{"formula": "YLuO₃", "sg": "Pnma, no. 62", "case": "-1.5% biaxial strain in the (100) plane", "xc": "PBEsol", "V/N [Å^3/atom]": 13.0}
{"formula": "SiGe3", "sg": "P3m1", "xc": "LDA", "V/N [Å^3/atom]": 21.2}
{"formula": "Mg₄La₄Al₃CdIn₄", "sg": "P-43m, no. 215", "xc": "r²SCAN", "V/N [Å^3/atom]": 25.4}
{"formula": "RhSnTe", "sg": "P2₁/c, no. 14", "case": "-1.5% biaxial strain in the (010) plane", "xc": "HSE06", "V/N [Å^3/atom]": 21.6}
{"formula": "sodium thioarsenate (Na₃AsS₄)", "sg": "I-43m, no. 217", "xc": "HSE06", "V/N [Å^3/atom]": 22.2}
{"formula": "Cr3Si-type V₃Pt", "case": "at 4.5 GPa", "xc": "TM", "V/N [Å^3/atom]": 13.4, "experiment": "V3Pt (Pm-3n) at ambient pressure: volume 13.95 Å³/atom (diffraction)"}
{"formula": "NiNb", "sg": "Pm-3m", "xc": "MACE-MPA-0 (machine-learned potential)", "V/N [Å^3/atom]": 14.8}
{"formula": "MgCu₇S₅Se₃", "sg": "P3m1, no. 156", "case": "+0.5% biaxial strain in the (0001) plane", "xc": "PBEsol", "V/N [Å^3/atom]": 18.6}
{"formula": "Na₂PtC₆N₆", "sg": "P-31m, no. 162", "xc": "r²SCAN-L", "V/N [Å^3/atom]": 16.6}
{"formula": "W₃N", "sg": "P6₃22, no. 182", "case": "at 3 GPa", "xc": "r²SCAN", "V/N [Å^3/atom]": 13.2}
{"formula": "SiCl₂F₃I", "sg": "Cmce, no. 64", "case": "at 0.5 GPa", "xc": "rVV10", "V/N [Å^3/atom]": 21.6}
{"formula": "Ir₇Hg", "sg": "Fm-3m, no. 225", "case": "-1% biaxial strain in the (111) plane", "xc": "MS2", "V/N [Å^3/atom]": 14.4}
{"formula": "Pd₂BiTe", "sg": "P-6m2, no. 187", "xc": "r²SCAN+D3(BJ)-ATM+SOC", "V/N [Å^3/atom]": 22.0}
{"formula": "C₅H₁₀CdN₄O₄S₂", "sg": "P2₁2₁2₁, no. 19", "case": "at 2 GPa", "xc": "PBEsol+D3(BJ)", "V/N [Å^3/atom]": 9.6}
{"formula": "C₆H₉N₃Se₂", "sg": "P2₁, no. 4", "xc": "r²SCAN+D3(BJ)", "V/N [Å^3/atom]": 12.9}
{"formula": "Ba₂Mg₆GaSi₂", "sg": "Cm, no. 8", "xc": "SevenNet-l3i5 (machine-learned potential)", "V/N [Å^3/atom]": 27.1}
{"formula": "CO₁₄", "sg": "R-3m, no. 166", "xc": "r²SCAN+rVV10+SOC", "V/N [Å^3/atom]": 12.1}
{"formula": "Cs₂LiCoI₆", "sg": "P-3m1, no. 164", "xc": "WC", "V/N [Å^3/atom]": 35.3}
{"formula": "calcium acetylide (CaC₂)", "sg": "P-1, no. 2", "xc": "MACE-MPA-0 (machine-learned potential)", "remark": "doubtful", "V/N [Å^3/atom]": 16.4, "experiment": "volume 16.32 Å³/atom (diffraction)"}
{"formula": "Y₅Cu₄Ga", "sg": "P4/mmm, no. 123", "xc": "PBEsol", "V/N [Å^3/atom]": 20.5}
{"formula": "TiPt₅P", "sg": "P4/mmm, no. 123", "case": "+3% biaxial strain in the (001) plane", "xc": "r²SCAN", "V/N [Å^3/atom]": 15.6}
{"formula": "CsNaInBi", "sg": "R3m", "xc": "r²SCAN", "V/N [Å^3/atom]": 42.1}
{"formula": "Sn₂CdTe₃", "sg": "C2/c, no. 15", "xc": "r²SCAN", "V/N [Å^3/atom]": 30.9}
{"formula": "MgLi₂SiS₄", "sg": "I-42m, no. 121", "xc": "PBEsol", "V/N [Å^3/atom]": 19.7}